Simulation summary

monoclinic SrCr$_2$F$_8$ in C2/m
functional: DFT-r2SCAN
maximum local spin moment: 2.860 μ_B

YbMn2SbBi in P3m1, -0.8% uniaxial strain along [0001]
functional: DFT-PBEsol
remark: 4f moments left out
maximum local spin moment: 3.736 μ_B
E(ε) − E(0): 0.243 meV atom⁻¹
axial stress under uniaxial loading (tensile positive): -0.363 GPa
lab value: unstrained YbMn2SbBi (alloy, P-3m1): ordered moment = 3.5 μB (for Mn, 2 K, neutron diffraction)

Zn2FeGaO5 in P63/mmc
functional: DFT-r2SCAN
maximum local spin moment: 4.130 μ_B

Ti2Fe4O9 in Cc
functional: DFT-r2SCAN
maximum local spin moment: 4.000 μ_B

hexagonal Mn$_2$SeTe in P-6m2
functional: rev-vdW-DF2
maximum local spin moment: 3.939 μ_B

Mg4MnN4 in P-43m
functional: DFT-PBEsol
remark: doubtful
maximum local spin moment: 2.918 μ_B

hexagonal Co$_6$Hg$_3$Al$_2$ in P6$_3$/mcm
functional: DFT-PBE
maximum local spin moment: 1.620 μ_B

orthorhombic RbNiNb$_2$O$_7$ in Pmc2$_1$
functional: PBE+U
maximum local spin moment: 1.840 μ_B

VBr$_3$ (vanadium(III) bromide), atomically thin sheet, +1.5% equibiaxial in-plane strain
functional: DFT-HSE06
maximum local spin moment: 1.912 μ_B

triclinic W$_2$MnO$_6$ in P1
functional: DFT-r2SCAN
maximum local spin moment: 4.550 μ_B

orthorhombic YNi$_2$CAs in Cmcm
functional: DFT-PBE
maximum local spin moment: 0.000 μ_B

monoclinic K$_2$Nb$_4$V$_2$O$_{13}$ in C2/m
functional: DFT-r2SCAN
maximum local spin moment: 2.380 μ_B

V2Mn2Fe11Ge5 in R-3m
functional: DFT-PBE
maximum local spin moment: 2.730 μ_B

monoclinic K$_2$CoI$_4$ in P2$_1$/m
functional: optB88-vdW
maximum local spin moment: 2.327 μ_B

tetragonal PbVO$_3$ in P4mm, ↑↓↑↓ spin stacking of (110) planes
functional: optB86b-vdW
maximum local spin moment: 0.881 μ_B

rhombohedral Sr$_2$CoB$_6$O$_{12}$ in R-3
functional: DFT-r2SCAN
maximum local spin moment: 2.730 μ_B

trigonal Mn$_2$STe in P3m1
functional: optB88-vdW
maximum local spin moment: 4.066 μ_B

orthorhombic VNCl in Cmmm, under an applied pressure of 4 GPa
functional: DFT-HSE06
maximum local spin moment: 1.156 μ_B

hexagonal W$_2$Ni$_3$Si in P6$_3$/mmc
functional: DFT-PBE
maximum local spin moment: 0.000 μ_B

orthorhombic TiV$_2$NbO$_8$ in Cmmm
functional: HSEsol
remark: doubtful: differences from other cells or methods may come from unequal k-meshes, smearings or other settings
maximum local spin moment: 1.155 μ_B

monoclinic MnPS$_3$ (manganese phosphorus trisulfide) in C2/m
functional: DFT-r2SCAN
maximum local spin moment: 4.388 μ_B
lab value: ordered moment = 4.43 μB (for Mn, by neutron diffraction)

hexagonal CrIr$_3$B$_4$ in P6$_3$/m
functional: DFT-PBE
maximum local spin moment: 2.860 μ_B

CsV3NbO9 in Pmn21
functional: PBE+U
maximum local spin moment: 1.080 μ_B

tetragonal KNiF$_3$ (potassium nickel trifluoride) in I4/mcm
functional: DFT-HSE06
remark: not the ground state
maximum local spin moment: 1.821 μ_B
lab value: KNiF3 (perovskite, Pm-3m): ordered moment = 2.2 μB (for Ni)

Y4TiMn3O14 in R-3m
functional: DFT-r2SCAN
maximum local spin moment: 2.960 μ_B

cubic ZnV$_2$Se$_4$ in Fd-3m
functional: DFT (LDA)
maximum local spin moment: 1.789 μ_B

monoclinic Ca$_2$InVO$_6$ in C2/m
functional: PBE+U
maximum local spin moment: 0.000 μ_B

orthorhombic La$_4$Ni$_{13}$C$_4$ in Cmmm
functional: DFT-PBE
maximum local spin moment: 0.000 μ_B

monoclinic BiCrMn$_6$O$_{12}$ in Cm
functional: DFT-r2SCAN
maximum local spin moment: 3.880 μ_B

VCr2AlO6 in R3, +1% biaxial strain in the (0001) plane
functional: r2SCAN+rVV10
remark: not the ground state
maximum local spin moment: 2.488 μ_B

Pb2FeNbO6 in Pmm2, spins ferromagnetic
functional: PBEsol+U
maximum local spin moment: 4.143 μ_B
lab value: PbFe0.5Nb0.5O3 (alloy, rhombohedral perovskite, R3): ordered moment = 0.8 μB (polycrystal, for Fe, 77 K, neutron diffraction)

rhombohedral CrTiCN in R3m, -2% biaxial strain parallel to (0001)
functional: DFT-PBEsol
remark: doubtful
maximum local spin moment: 0.866 μ_B